PBE run on hexagonal gallium bismuthide (No. 194) finished: near-Fermi-level density of states (DOS, window half-width ≈ 0.2 eV) = 0.558 states/eV per atom
SevenNet-l3i5 (machine-learned potential) run on monoclinic LuYTa₂O₈ (No. 5), using the LaYTa₂O₈ cell parameters finished: G_VRH = 38.22 GPa, Hill-averaged Young's modulus = 101.7 GPa, Poisson's ratio (Voigt–Reuss–Hill average) = 0.330, longitudinal wave velocity of the polycrystalline aggregate = 4.395 km s⁻¹, polycrystalline shear wave velocity = 2.212 km s⁻¹, Debye temperature from elastic constants = 311.3 K
LDA run on rhombohedral HgNiO₂ (No. 166) finished: volume per atom = 11.7 Å³ per atom
PET-OMAD-S (machine-learned potential) run on delafossite ScCuO2 (R-3m) finished: volume per atom = 12.6 Å³ per atom; vs experimental value: volume 12.75 Å³/atom (diffraction)
PBEsol run on Cd5S3Se2 (R3m) finished: calculated energy gap = 0.57 eV
PBE run on RbBi2 (Fd-3m), +2% biaxial strain in the (001) plane, other dimensions held finished: strain energy = 4.833 meV per atom, average in-plane stress (σxx + σyy)/2 (tensile > 0) = 1.073 GPa
PBE run on CaZrIr6Si4 (P6/mmm), at 9 GPa finished: near-Fermi-level density of states (DOS, window half-width ≈ 0.4 eV) = 0.340 states/eV per atom
PET-MAD-S 1.6 (machine-learned potential) run on rhombohedral HfSiC₂ (No. 160) finished: minimum optical phonon frequency ω_min at the Γ point (imaginary modes negative) = 145.3 cm⁻¹
rev-vdW-DF2 run on GaTe, sheet, +1.5% biaxial strain in its plane finished: calculated minimum direct band gap = 1.403 eV
PBE run on tetragonal Rb₂FBr (No. 127), +0.5% uniaxial strain parallel to [100] finished: length of lattice vector c = 3.936 angstrom, ρ = 3.450 g/cm³, mean nearest-neighbor separation = 2.966 angstrom, minimum first-shell coordination distance d_min of F = 2.753 angstrom, longest center-to-vertex distance in the F coordination polyhedron = 2.753 angstrom, average strain perpendicular to the loading direction = -0.066 %
LDA run on PbSnSeTe (P4/mmm), +2.4% biaxial strain in the (001) plane finished: calculated energy gap = 0.00 eV
revTPSS run on ordered Sb₂Se₁.₅Te₁.₅, two-dimensional crystal (remark: doubtful) finished: CBM depth below vacuum = 4.41 eV
LDA (VWN) run on hexagonal KHfAsCl₂ (No. 187) finished: calculated minimum direct band gap = 0.971 eV
PBEsol run on tetragonal SrPbGe₂O₆ (No. 123), uniaxially strained by +2.25% along [001], zero transverse strain finished: mean nearest-neighbor separation = 2.077 angstrom, minimum first-shell coordination distance d_min of Sr = 2.701 angstrom, longest center-to-vertex distance in the Sr coordination polyhedron = 2.713 angstrom
GFN1-xTB (tight binding) run on B1 silicon carbide finished: calculated minimum direct band gap = 6.025 eV; vs experimental value: SiC (3C, F-43m): smallest direct gap 6.0 eV (298 K)
PBEsol run on ReSTe (R3m) finished: near-Fermi-level density of states (DOS, window half-width ≈ 0.2 eV) = 0.812 states/eV per atom, avg. Fermi velocity vF = 2.923 10⁵ m/s
MACE-MPA-0 (machine-learned potential) run on TiMoIr3Co3 (P-4m2) finished: G_VRH = 142.1 GPa, Hill-averaged Young's modulus = 362.6 GPa, elastic tensor component C11 = 419.0 GPa, elastic tensor component C12 = 194.5 GPa, elastic tensor component C13 = 198.6 GPa, elastic tensor component C33 = 401.5 GPa
LAK run on Pb2Sn4Se3Te3 (P2/m), -3.6% biaxial strain in the (001) plane finished: strain energy = 18.50 meV per atom, average in-plane stress (σxx + σyy)/2 (tensile > 0) = -2.591 GPa
PBE run on rhombohedral InGaAsSb (No. 160) finished: volume per atom = 29.8 Å³ per atom
PET-OMat-S (machine-learned potential) run on hexagonal AlVN₂H (No. 187) finished: G_VRH = 76.48 GPa, Hill-averaged Young's modulus = 202.2 GPa, elastic tensor component C11 = 288.2 GPa, elastic tensor component C12 = 141.1 GPa, elastic tensor component C13 = 60.42 GPa, elastic tensor component C33 = 656.4 GPa
SevenNet-0 (machine-learned potential) run on B2 AlCo (No. 221) finished: volume per atom = 11.6 Å³ per atom
PBEsol run on orthorhombic CuInAsCl (No. 24) finished: formation energy = -0.23 eV atom⁻¹
PET-MAD-S 1.6 (machine-learned potential) run on cubic barium titanate, -2.4% biaxial strain parallel to (001) finished: strain energy = 16.51 meV per atom, average in-plane stress (σxx + σyy)/2 (tensile > 0) = -9.021 GPa
MACE-MPA-0 (machine-learned potential) run on Ti₃C₂Ge MAX phase, +1.5% biaxial strain parallel to (0001) finished: minimum optical phonon frequency ω_min at the Γ point (imaginary modes negative) = 74.51 cm⁻¹
RPBE run on monoclinic Ge₄S₂SeTe (No. 8), +1.5% uniaxial strain parallel to [001] (remark: doubtful: it relaxed to a cell whose proportions differ from the given one's by over 8%) finished: directionally averaged hole effective mass (harmonic mean) = 0.878 m_e, strain energy = 0.699 meV per atom, uniaxial tensile stress (negative in compression) = 0.561 GPa
PBEsol run on TaNb3P4 (Imm2) finished: formation energy = -1.07 eV atom⁻¹
HSE06@PBE run on W3MoS8 (P-6m2), -1.5% biaxial strain in the (0001) plane finished: calculated energy gap = 1.34 eV; vs experimental value: Mo0.25W0.75S2 (alloy, P63/mmc): band gap 2.27 eV (1 layer, 300 K, scanning tunnelling spectroscopy)
PBEsol run on RhPt (R-3m) finished: minimum optical phonon frequency ω_min at the Γ point (imaginary modes negative) = 125.6 cm⁻¹
PBE+D4 run on alpha-arsenic, -2.4% uniaxial strain parallel to [11̄00] (remark: without LO-TO splitting) finished: maximum zone-center phonon frequency (no LO-TO splitting) = 242 cm⁻¹; vs experimental value: unstrained As (R-3m): highest zone-centre phonon 257 cm⁻¹ (A1g mode, crystalline As, Raman spectroscopy)
vdW-DF2 run on NbPtS4 (C2/m) finished: volume per atom = 22.2 Å³ per atom
r2SCAN run on rhombohedral Nb₃Mo₃Co₇ (No. 160) finished: volume per atom = 12.9 Å³ per atom
PBE+D4 run on c-boron nitride, -2% biaxial strain parallel to (001) finished: volume per atom = 5.7 Å³ per atom; vs experimental value: unstrained BN (F-43m): volume 5.91 Å³/atom (diffraction)